First-principles data

A (110)-oriented surface of B2 TiRu (6.5 Å thin film) was studied in r2SCAN, where its work function φ equals 4.62 eV.
A (001)-oriented surface of Ni<sub>3</sub>Pd<sub>2</sub> [No. 71] (6.8 Å thin film) was studied in PBEsol, where its work function φ equals 4.52 eV.
Within PBE, the (100) surface of MnP-type ZrTe [Pnma] (14.8 Å film) is found to have a work function φ of 4.52 eV.
Within LDA, a (010)-oriented surface of NiCoB<sub>2</sub> [No. 26] (7.8 Å thin film) is found to have a work function φ of 5.25 eV.
Within LDA, a (110)-oriented surface of AlPt [No. 123] (18.1 Å thin film) is found to have a work function φ of 4.95 eV.
A (010)-oriented surface of VTiSi<sub>4</sub> [No. 38] (3.5 Å thin film) was studied in PBEsol, where its work function φ equals 4.59 eV.
Within PBEsol, a (001)-oriented surface of β-SbO<sub>2</sub> [No. 15] (9.2 Å thin film) is found to have a work function φ of 5.33 eV.
Within PBEsol+U, the (010) surface of WMoO4 [Cmmm] (14.0 Å film) is found to have a work function φ of 5.23 eV.
Within PBE, the (0001) surface of Ag3Cd [P63/mmc] (4.7 Å film) is found to have a work function φ of 4.39 eV.
Within r2SCAN, the (110) surface of Ru2FePb [Fm-3m] (11.0 Å film) (remark: doubtful) is found to have a work function φ of 4.31 eV.
A (0001)-oriented surface of t-Te (10.0 Å thin film) was studied in HSE06, where its work function φ equals 4.65 eV. When Te (P3121) is measured, the work function is 4.95 eV.
Within PBEsol, a (010)-oriented surface of W<sub>2</sub>GeSi<sub>3</sub> [No. 38] (6.9 Å thin film) is found to have a work function φ of 4.44 eV.